Computed values

compound & symmetry & system & functional & remark & result & experimental value \\
\hline
ScGaAlN3 & Imm2 & - & GGA-PBEsol & - & calculated band gap 1.6 eV & - \\
Si2CGe & #31 & neutral Ge-on-C antisite, 32-site supercell, all Δμ = 0 relative to the elemental phases & PET-MAD-S 1.6 (machine-learned potential) & - & formation energy 0.5 eV & - \\
ordered Ga0.6Al0.4P0.8As0.2 & #44 & neutral Al-on-P antisite (next to 3 Al and 1 Ga), 30-site supercell & GGA-PBE & doubtful: the moment doesn't fit the electron count, so bands are partly filled on this k-mesh & net spin moment of the cell 0.778 μB; largest spin moment on one atom 0.059 μB & - \\
beta-molybdenum(IV) telluride & - & freestanding sheet, number of layers: 1 & LDA & - & work function 4.7 eV & MoTe2 (1T' (monoclinic), P21/m): work function = 4.5 eV (film, UPS) \\
CrMnAs2 & #26 & (0 1 0) surface plane, 12.2 Å thick film & GGA-PBEsol & doubtful & largest spin moment on one atom 2.547 μB & - \\
ordered MoS1.5Te0.5 & #156 & neutral Li interstitial, 36-site supercell, all Δμ = 0 relative to the elemental phases & PET-OMat-S (machine-learned potential) & doubtful: it includes the strain energy of another functional's geometry & formation energy -0.7 eV & - \\
wolframite-type manganese(II) molybdate & #13 & - & PBEsol+U & - & largest spin moment on one atom 4.362 μB & - \\
In2SbAs & P-4m2 & - & optB88-vdW & - & calculated band gap 0.0 eV & InAs0.50Sb0.50 (alloy, zinc blende, F-43m): band gap = 0.11 eV (film, 5 K, magneto-infrared transmission) \\
W2MoSi4Ge2 & #5 & - & GGA-PBE & - & formation energy -0.2 eV/atom & - \\
ScGa2AlO6 & #146 & - & MACE-MPA-0 (machine-learned potential) & - & elastic Debye temperature 637.1 K & - \\
ordered Al0.5Ga0.5P0.5As0.5 & #26 & (0 1 0) surface plane, 20.4 Å thick film & MS2 & - & calculated smallest direct gap 1.605 eV & - \\
GeBi2Te4 & #160 & freestanding sheet, 2-layer & rVV10 & - & mean distance to the nearest neighbour 3.069 Å; height between the outermost atoms 25.67 Å; mean spacing of the layers 14.24 Å & - \\
TiPtCuAl3 & #38 & (0 1 0) surface plane, 5.5 Å thick film & GGA-PBEsol & - & density of states within about 0.2 eV of the Fermi level 0.621 states/eV per atom & - \\
CsCNS & #62 & (1 0 0) surface plane, 4.0 Å thick film & PBE0@PBE & - & electron affinity 1.1 eV & - \\
Ba2CaIrO6 & Fm-3m & Sr substituting for Ba, 1 in 6 & SevenNet-0 (machine-learned potential) & - & substitution energy 0.2 eV & - \\
CoNi3Si4 & P21/m & (100) surface, 7.7 Å film & GGA-PBE & - & work function 5.0 eV & - \\
Li9Al4 & #12 & (0 0 1) surface plane, 15.5 Å thick film & GGA-PBEsol & - & work function 2.9 eV & - \\
rubidium bromide (RbBr) & #123 & at a (001) biaxial strain of +1% & PBE0@PBE & - & calculated widest gap near the Fermi level 6.329 eV; calculated gap between filled and empty levels 6.329 eV & unstrained RbBr (NaCl structure, Fm-3m): band gap = 7.51 eV \\
Sn3Ge5 & Pmc21 & - & GGA-PBE & - & density of states within about 0.4 eV of the Fermi level 0.092 states/eV per atom & - \\
CdPb2Br6 & - & freestanding sheet & r²SCAN & doubtful: the cell and its end members may not have kept one structure & energy of mixing from PbBr2 and CdBr2 as such sheets 6.336 meV/atom & - \\
BaScGa8 & C2/m & - & GGA-PBEsol & - & calculated band gap 0.0 eV & - \\
Sc2S3 & C2/m & Br substituting for S (site 1 of 2), 1 in 18 & GGA-PBEsol & doubtful & substitution energy 0.1 eV & - \\
ordered BiSbSe0.5Te2.5 & - & substitutional Cd impurity at the Sb site (next to 1 Se and 5 Te) in a sheet, 1/4 substitution & PET-OMat-S (machine-learned potential) & - & substitution energy -0.1 eV & - \\
ordered CuIn0.5Ga0.5O2 & #164 & (10-10) surface plane, 13.6 Å thick film & rSCAN & - & calculated band gap 0.6 eV & - \\